Formula; Space group; Case; Theory; Remark; Result; measured
tetragonal ordered Sc0.5In0.5N; P4/mmm; P = 1.5 GPa; SevenNet-0 (machine-learned potential); without LO-TO splitting; highest zone-center phonon 450 cm⁻¹; -
cubic sodium sulfide; -; (001) plane strained biaxially by -0.8%; DFT-LDA; -; volume 21.5 Å³ per atom; unstrained Na2S (Fm-3m): volume 23.39 Å³/atom (diffraction)
cubic Cs2FeCdSi6N6; Fm-3m; -; DFT-LDA; -; formation energy 0.30 eV per atom; -
ordered Hf0.5Ti0.5S2; -; two-dimensional structure; optB88-vdW; -; ionization energy 6.45 eV; -
triclinic ordered Zr0.25Hf0.25Ti0.5O2; P-1; (001) plane strained biaxially by +1%; DFT (PBE); -; volume 11.9 Å³ per atom; -
rhombohedral CuNiSeTe; R3m; P = 4 GPa; DFT (PBE); -; "density of states within about 0.2 eV of the Fermi level 0.589 states/eV per atom; mean Fermi velocity 5.642 10⁵ m/s"; -
tetragonal EuNi2Ge2; I4/mmm; -; DFT (PBE); doubtful; "density of states within about 0.2 eV of the Fermi level 1.322 states/eV per atom; spin polarisation near the Fermi level 45.81 %"; -
tetragonal SrSc2Si2; P4mm; -; WC; -; calculated band gap 0.34 eV; -
soda niter (sodium nitrate); -; -; r2SCAN meta-GGA; -; volume 12.2 Å³ per atom; volume 12.28 Å³/atom (diffraction)
tetragonal ordered AlAs0.5Sb0.5; P-4m2; -3% uniaxial strain parallel to [100]; DFT-LDA; -; "hole mass (harmonic mean over directions) 0.200 m_e; energy relative to the unstrained cell 7.566 meV/atom; uniaxial stress, positive in tension -3.196 GPa"; -
orthorhombic HfSn2SiO8; Pmmm; (001) plane strained biaxially by +1%; rSCAN; -; electron effective mass 0.30 electron masses; -
orthorhombic ordered W0.5Mo0.5Se2; Pmmn; -1% uniaxial strain parallel to [010]; PBE+D3(BJ); -; volume 19.6 Å³ per atom; -
TiW2MoS8; P3m1; +1.5% uniaxial strain along [11-20]; DFT-LDA; -; density of states within about 0.4 eV of the Fermi level 0.141 states/eV per atom; -
beta1-PdZn; -; -2% uniaxial strain parallel to [100]; DFT (PBEsol); -; volume 13.7 Å³ per atom; unstrained PdZn (P4/mmm): volume 14.06 Å³/atom (diffraction)
orthorhombic ordered Sn0.5Ge0.25Si0.25; Pmm2; (100) plane strained biaxially by +1.5%; PET-OMAD-S (machine-learned potential); -; volume 28.0 Å³ per atom; -
monoclinic ordered AlSe0.625S0.375; Pm; biaxially strained by +2.4% in the (001) plane, cell otherwise fixed; PBE+D3(BJ); -; calculated band gap 1.13 eV; -
tetradymite-type Sb2SeTe2; -; -; DFT-LDA; -; volume 28.7 Å³ per atom; volume 30.32 Å³/atom (302 K, diffraction)
tetragonal AgAl4; I4/mmm; -; DFT (PBEsol); -; volume 16.2 Å³ per atom; -
rhombohedral ordered KCl0.6Br0.4; R-3m; -; PET-OMAD-S (machine-learned potential); -; lowest optical phonon at the zone centre (negative if imaginary) 37.59 cm⁻¹; -
trigonal ordered Si0.25Ge0.75; P3m1; (0001) plane strained biaxially by +0.75%; DFT (PBEsol); -; "energy relative to the unstrained cell 1.356 meV/atom; mean in-plane stress, positive in tension 1.341 GPa"; -
β-Fe2PO5; -; -; DFT (PBEsol); -; volume 11.1 Å³ per atom; volume 11.08 Å³/atom (293 K, diffraction)
tetragonal Rb4HCl3; P4/mmm; (100) plane strained biaxially by -1%; DFT (PBEsol); -; "lattice constant c 12.70 Å; density 2.822 g/cm³; mean distance to the nearest neighbour 3.125 Å; shortest distance from H to its first shell of neighbours 3.046 Å; longest distance from H to its first shell of neighbours 3.227 Å; strain normal to the (100) plane 0.804 %"; -
cubic Cs2LiLuCl6; Fm-3m; -; DFT (PBEsol); -; "lowest optical phonon at the zone centre (negative if imaginary) 50.57 cm⁻¹; mean electronic relative permittivity 3.076"; -
tetragonal Cs2AgBiIBr5; I4mm; P = 6 GPa; PBE+D3(BJ); -; hole mass (harmonic mean over directions) 0.252 m_e; -
rhombohedral ordered GaTe0.5Se0.5; R3m; (0001) plane strained biaxially by +1%; PBE+D3(BJ); -; calculated band gap 0.20 eV; GaTe0.5Se0.5 (alloy, monoclinic, C2/m): band gap 1.8 eV (nanostructure, photoluminescence)
cubic Sr2CaMoO6; Fm-3m; P = 3 GPa; DFT (PBE); without LO-TO splitting; highest zone-center phonon 840 cm⁻¹; -
rutile nickel fluoride; -; (001) plane strained biaxially by +2.4%; PET-OMat-S (machine-learned potential); -; "energy relative to the unstrained cell 6.755 meV/atom; mean in-plane stress, positive in tension 3.767 GPa"; -
IrPt2NiSi4; Pm; -; PET-OMat-S (machine-learned potential); -; lowest optical phonon at the zone centre (negative if imaginary) 64.09 cm⁻¹; -
tetragonal ordered HfGe0.5Si0.5O4; I-4m2; -; PET-OMat-S (machine-learned potential); -; volume 11.4 Å³ per atom; -
PtSeTe; -; two-dimensional structure, in-plane ε_xx = ε_yy = +1%; PBE+D3(BJ); doubtful; work function 4.98 eV; -
defect chalcopyrite zinc indium selenide; -; -; DFT (PBE); doubtful; static dielectric constant 11.5; -
Ta2O5; Cmmm; +1.6% biaxial strain in the (001) plane; PET-OMAD-S (machine-learned potential); without LO-TO splitting; highest zone-center phonon 765 cm⁻¹; -